Calculations on Li2TaNbO6 (space group R3) (+0.8% biaxial strain in the (0001) plane) with mBJ (remark: doubtful) yield an electron effective mass of 1.97 m0.
With PET-OMAD-S (machine-learned potential), we obtain for HfZrW2S8 (space group C2/m) a lowest q = 0 optical phonon frequency ν_opt (minus sign if imaginary) of -140.0 cm⁻¹.
With HSE06@PBE, we obtain for rhombohedral CdSnTe₂ (space group R3m) (shear strain of +4.5% between the [11̄00] and [112̄0] directions) (remark: doubtful: the step to a band edge, which was taken from another method's bands, may not hold here) a computed minimum direct band gap of 0.470 eV.
With SCAN, we obtain for hexagonal Ag₃In₃Mg₂ (space group P6̄m2) (remark: doubtful: it includes the strain energy of another functional's geometry) a formation energy per atom of -0.12 eV per atom.
Calculations on B2 cobalt aluminide (space group Pm3̄m) with r2SCAN+rVV10 (remark: without LO-TO splitting) yield an ω_max(Γ) of 355 cm⁻¹.
With PBEsol+D3, we obtain for trigonal ordered Hg₀.₂₅Zn₀.₇₅S₀.₅Te₀.₅ (space group P3m1) ((0001) in-plane biaxial strain of -2%) (remark: doubtful: the gap is so narrow that the bands may be crossed or inverted) a computed minimum direct band gap of 0.076 eV.
Calculations on orthorhombic Co₃Fe₂Ni₃ (space group Pmmm) ((001) in-plane biaxial strain of +4.5%) with r2SCAN meta-GGA yield a DOS within ~0.2 eV of E_F of 0.632 states/eV per atom, a near-E_F spin polarization of -57.73 % and a largest on-site spin moment of 3.112 Bohr magnetons.
Calculations on monoclinic ordered GeS₀.₂₅Se₀.₅Te₀.₂₅ (space group Pm) ((001) in-plane biaxial strain of -2%) with DFT-LDA (remark: doubtful: the gap is so narrow that the bands may be inverted) yield an electron effective mass of 0.23 m0.
Calculations on cubic Au₇Pd (space group Fm3̄m) with EAM (force field) yield a polycrystalline P-wave velocity of 3.382 km s⁻¹, a polycrystalline shear wave velocity of 1.285 km s⁻¹ and a Debye temperature Θ_D from the average sound velocity of 169.8 K.
Experiment gives CdS (P63mc) a band gap of 2.42 eV. Calculations on wurtzite cadmium sulfide with DFT (PBEsol) yield a computed minimum direct band gap of 0.968 eV.
Calculations on cubic lanthanum hexaboride (space group Pm3̄m) with DFT (PBEsol) yield a DOS within ~0.2 eV of E_F of 0.126 states/eV per atom.
With LDA+SOC, we obtain for trigonal ordered Sc₀.₅In₀.₅N (space group P3m1) an electron effective mass of 0.20 m0.
Calculations on L12 GaPt₃ (space group Pm3̄m) with DFT (PBEsol) yield a DOS within ~0.2 eV of E_F of 0.648 states/eV per atom and an average v_F of 3.512 10⁵ m/s.
Calculations on elpasolite cesium silver antimony chloride (shear strain of +3.6% between the [110] and [001] directions) with BLYP (remark: doubtful) yield an electron effective mass of 0.37 m0.
With DFT (PBE), we obtain for monoclinic CHfN₂Zr₂ (space group C2) (ordered, space group C2, 56% unlike pairs) an atomic volume of 12.3 Å³ per atom.
With DFT (PBEsol), we obtain for trigonal AgCuSn₂ (space group P3m1) a DOS within ~0.2 eV of E_F of 0.438 states/eV per atom, a free-carrier plasma energy averaged over all directions of 8.442 eV, a basal-plane Drude plasma energy ħω_p of 8.421 eV and a ħω_p,c of 8.485 eV.